Q: What does DFT-HSE06 give for ordered Sr0.5Ca0.5AgO2 [C2/m]?
A: The density is 5.790 g/cm³, the mean distance to the nearest neighbour is 2.147 Å, the lattice constant a is 9.850 Å, the lattice constant b is 9.438 Å, the lattice constant c is 7.045 Å and the β of the conventional cell is 134.5 °.

Q: What does SevenNet-0 (machine-learned potential) give for Ga3Al2N4As [Cm]?
A: The volume is 13.2 Å³ per atom.

Task: estimate the DFT-r2SCAN result for the Ni-Co-Cu-In compound Ni2CoCuIn8 [P422] (in the unit cell of Ni2AgCuIn8).
Answer: mean distance to the nearest neighbour 2.733 Å and mean distance from the Co site to its 10 nearest neighbours 2.776 Å

Q: What does PET-OMat-S (machine-learned potential) give for BaSrMgS2I2 [Cmcm]?
A: The energy of formation is -1.79 eV per atom.

Task: estimate the DFT-r2SCAN result for marcasite-type NiSe2.
Answer: lattice constant a 4.891 Å, lattice constant b 6.002 Å, lattice constant c 3.651 Å, density 6.712 g/cm³ and mean distance to the nearest neighbour 2.439 Å
Measurements on NiSe2 (Pnnm) find a = 4.89, b = 5.96, c = 3.67 Å (X-ray powder diffraction, on the paper's own axes) and a density of 6.72 g/cm³ (kullerudite, calculated from X-ray cell).

Q: What does DFT-HSE06 give for ordered ScP0.8Sb0.2 [R-3m]?
A: The calculated band gap is 0.00 eV.

Q: What does mBEEF give for Ge3SnSe2Te2 [P4mm] (-1.6% uniaxial strain along [110])?
A: The energy relative to the unstrained cell is 2.091 meV/atom and the uniaxial stress, positive in tension is -2.027 GPa.

Task: estimate the AM05 result for the Ti-Au-In compound Ti6AuIn [Pm-3] (at a pressure of 1.5 GPa) (remark: doubtful: the average over energy may be far from the value at the Fermi level itself, and can even change the other way).
Answer: density of states within about 0.2 eV of the Fermi level 0.988 states/eV per atom

Task: estimate the v2-sregTM result for Heusler FeCo2Ga.
Answer: net moment 1.25 μB per atom
In the lab, it shows a saturation moment per atom of 1.29 μB (at 4.2 or 5 K).

Task: estimate the DFT-r2SCAN result for CdPb4SSe4 [I4/m] (on the lattice of MgPb4SSe4).
Answer: mean distance to the nearest neighbour 2.858 Å and mean distance from the Cd site to its 6 nearest neighbours 2.891 Å

Q: What does DFT-r2SCAN give for ordered Ba0.5Sr0.5GaH5 [Imm2]?
A: The hole mass (harmonic mean over directions) is 0.714 m_e.

Q: What does MS2 give for Ag3In [I4/mmm] (+0.8% uniaxial strain along [001])?
A: The density of states within about 0.2 eV of the Fermi level is 0.296 states/eV per atom and the mean Fermi velocity is 12.58 10⁵ m/s.

Task: estimate the DFT-PBEsol result for In2B2As3P [Fmm2].
Answer: energy of formation 0.16 eV per atom

Task: estimate the r²SCAN+rVV10 result for the lead beryllium sulfide Pb3Be2S5 [R3m].
Answer: volume 22.0 Å³ per atom

Q: What does vdW-DF3-opt2 give for rhombohedral As (under uniaxial strain of -2% in the [1-100] direction)?
A: The volume is 22.0 Å³ per atom.
Experiment gives unstrained As (R-3m) a volume of 21.33 Å³/atom (78 K, diffraction).

Q: What does DFT-r2SCAN give for the manganese rhodium cobalt silicide MnRhCoSi [F-43m] (biaxial ε_∥ = -3%, (001) plane)?
A: The mean in-plane stress, positive in tension is -8.970 GPa.

Task: estimate the DD-RSH-CAM result for 2H-GaP (at a pressure of 4 GPa).
Answer: calculated smallest direct gap 2.329 eV
In experiments on GaP (wurtzite, P63mc), the band gap is 2.13 eV (nanostructure, 4 K).

Q: What does DFT (LDA) give for MgIrRuMnC [Pmmm] (remark: not the ground state)?
A: The volume is 12.3 Å³ per atom.

Q: What does vdW-DF-C09 give for the Cd-Ir-Ni-Ga compound CdIrNiGa [F-43m]?
A: The lowest optical phonon at the zone centre (negative if imaginary) is 140.2 cm⁻¹.

Q: What does DFT-PBEsol give for Zn4TaNbO9 [P3c1]?
A: The volume is 10.9 Å³ per atom.

Task: estimate the HSE06+D3(BJ) result for TiPtO4 [P2/m] (remark: doubtful: it includes the strain energy of another functional's geometry).
Answer: energy of formation -1.84 eV per atom

Q: What does r²SCAN+D3(BJ) give for Mo3ReS6Te2 [Cm] (at a pressure of 6 GPa)?
A: The lattice constant a is 25.10 Å, the lattice constant b is 3.173 Å, the lattice constant c is 5.526 Å, the density is 7.082 g/cm³, the mean distance to the nearest neighbour is 2.427 Å and the shortest distance from Re to its first shell of neighbours is 2.350 Å.

Q: What does DFT-r2SCAN give for the Ru-Ir-Co compound Ru3Ir4Co [Amm2] (under uniaxial strain of -1.5% in the [100] direction)?
A: The longest distance from Co to its first shell of neighbours is 2.708 Å and the mean transverse strain is 0.446 %.

Q: What does DFT-r2SCAN give for the rubidium potassium copper antimonide RbK2Cu3Sb2 [R-3m]?
A: The elastic constant C13 is 15.11 GPa, the elastic constant C33 is 38.99 GPa, the elastic constant C44 is 16.53 GPa, the Poisson's ratio (Hill average) is 0.276, the longitudinal speed of sound in a polycrystal is 2.956 km/s and the transverse speed of sound in a polycrystal is 1.645 km/s.

Task: estimate the DFT-HSE06 result for the W-Cr-Mn compound W2CrMn [Fm-3m].
Answer: density of states within about 0.2 eV of the Fermi level 0.438 states/eV per atom, mean Fermi velocity 4.610 10⁵ m/s, elastic constant C12 203.6 GPa and elastic constant C44 157.1 GPa

Task: estimate the vdW-DF2 result for the hafnium selenide Hf5Se4 [I4/m].
Answer: volume 22.9 Å³ per atom

Q: What does PBEsol+SOC give for the iridium silicide IrSi2 [Fm-3m]?
A: The density of states within about 0.2 eV of the Fermi level is 0.324 states/eV per atom and the mean Fermi velocity is 7.859 10⁵ m/s.

Task: estimate the DFT-PBEsol result for the Mg-Rh-In compound Mg2RhIn [Cmcm] (sheared by +1.2% between the [001] and [010] axes).
Answer: density of states within about 0.2 eV of the Fermi level 0.431 states/eV per atom, energy relative to the unstrained cell 0.348 meV/atom and shear stress 0.512 GPa

Task: estimate the rVV10 result for SiMnSe4 [C2/m] (biaxial ε_∥ = +1%, (100) plane).
Answer: lattice constant a 13.08 Å, lattice constant b 3.588 Å, lattice constant c 6.319 Å, density 5.089 g/cm³, mean distance to the nearest neighbour 2.506 Å and shortest distance from Se to its first shell of neighbours 2.504 Å

Q: What does DFT-HSE06 give for Al5Ga2P6As [R3m] (at a pressure of 4 GPa)?
A: The volume is 19.9 Å³ per atom.

Q: What does sX-LDA give for PbHfS3 [R3c]?
A: The calculated smallest direct gap is 1.638 eV.

Task: estimate the PET-OMat-S (machine-learned potential) result for the Ir-Co-Ni compound IrCo3Ni [Imm2] (biaxial ε_∥ = -1%, (010) plane).
Answer: energy relative to the unstrained cell 1.867 meV/atom and mean in-plane stress, positive in tension -2.624 GPa